{"compound": "HfZrS₂Te₂", "space_group": "Pm", "method": "LDA", "remark": "doubtful: it includes the strain energy of another functional's geometry", "formation energy [eV/atom]": -1.3}
{"compound": "TaW₃Se₈", "space_group": "Pmm2", "method": "PBEsol", "remark": "doubtful", "density of states within about 0.4 eV of the Fermi level [states/eV per atom]": 0.255}
{"compound": "ordered MoSe₀.₅Te₁.₅", "space_group": "P2₁/m", "system": "neutral selenium vacancy, 24-atom host supercell", "method": "r²SCAN+D3(BJ)", "mean outward shift of the defect site's first shell of neighbours [Å]": -0.034, "largest shift of a host atom [Å]": 0.163}
{"compound": "orthorhombic LaScO₃", "space_group": "Pnma", "system": "substitutional bismuth impurity at the lanthanum site, 1 in every 8 substituted", "method": "PBEsol0", "computed widest gap near the Fermi level [eV]": 5.809, "computed gap between filled and empty levels [eV]": 5.809, "expt.": "undoped LaScO3 (Pnma): band gap 6.0 eV (onset of optical conductivity)"}
{"compound": "Si₇C", "space_group": "P4̄3m", "system": "neutral silicon-on-carbon antisite, 32-atom host supercell", "method": "PBEsol", "density of states within about 0.4 eV of the Fermi level [states/eV per atom]": 0.066}
{"compound": "La₂BiAlO₆", "space_group": "R3̄", "method": "AM05", "hole mass (harmonic mean over directions) [m_e]": 1.971}
{"compound": "ordered WS₀.₅Se₁.₅", "space_group": "C2/m", "system": "two-dimensional crystal, 2L", "method": "PBE+D3(BJ)", "ionization energy [eV]": 5.2}
{"compound": "Bi₂Sb₂Se₃Te₃", "space_group": "R3m", "system": "substitutional bromine impurity at the tellurium site (site 2 of 3), 1 in every 12 substituted", "method": "BLYP+D3", "remark": "doubtful: it includes the strain energy of another functional's geometry", "substitution energy [eV]": -0.4}
{"compound": "lonsdaleite (C)", "space_group": "P63/mmc", "method": "WC", "volume [Å³/atom]": 6, "expt.": "volume 5.66 Å³/atom (diffraction)"}
{"compound": "cubic AlN(110)", "space_group": "F4̄3m", "system": "slab thickness = 12.4 Å", "method": "PBEsol", "electron affinity [eV]": 3.0, "expt.": "AlN (wurtzite, P63mc): electron affinity 1.9 eV (298 K)"}
{"compound": "FeB-type HfSi(100)", "space_group": "Pnma", "system": "slab thickness = 10.4 Å", "method": "PW91", "density of states within about 0.2 eV of the Fermi level [states/eV per atom]": 0.506}
{"compound": "TaTi₃Si₄", "space_group": "Pmmm", "system": "neutral titanium vacancy (site 3 of 3), 32-atom host supercell", "method": "PBE", "density of states within about 0.4 eV of the Fermi level [states/eV per atom]": 0.597}
{"compound": "MoSi₃C₄", "space_group": "P3m1", "system": "neutral carbon vacancy (site 3 of 4), 32-atom host supercell", "method": "GFN1-xTB (tight binding)", "density of states within about 0.4 eV of the Fermi level [states/eV per atom]": 0.359}
{"compound": "SiS₂O₆", "space_group": "P2₁/c", "method": "HSE06@PBE", "computed band gap [eV]": 7.1}
{"compound": "TiNbO₄(100)", "space_group": "I4̄m2", "system": "slab thickness = 3.9 Å", "method": "LDA", "remark": "doubtful: it includes the strain energy of another functional's geometry", "surface energy [J/m2]": 0.9}
{"compound": "Ge3Si5", "space_group": "Pm", "method": "GFN1-xTB (tight binding)", "volume [Å³/atom]": 23}